First-principles data

[N12] Au2AsPO8 (space group No. 5) (remark: doubtful: it relaxed to a cell whose proportions differ from the given one's by over 8%): static dielectric constant = 6.0
[TASK] K2AgSb (space group Cmcm), Se substituting for Sb, 8.33% Se: calculated widest gap near the Fermi level = 2.063 eV, calculated gap between filled and empty levels = 0.000 eV
[DFT (r2SCAN)] PbSb2O6-type MnSb2O6: calculated widest gap near the Fermi level = 0.964 eV, calculated gap between filled and empty levels = 0.964 eV [measured: MnSb2O6 (P321): band gap 1.78 eV (nanostructure, photoacoustic spectroscopy)]
[vdW-DF-C09] IrRhZn4Si2, slab cut parallel to the (11-20) plane, approx. thickness 8 Å, Co instead of the outermost Ir: density of states within about 0.2 eV of the Fermi level = 0.358 states/eV per atom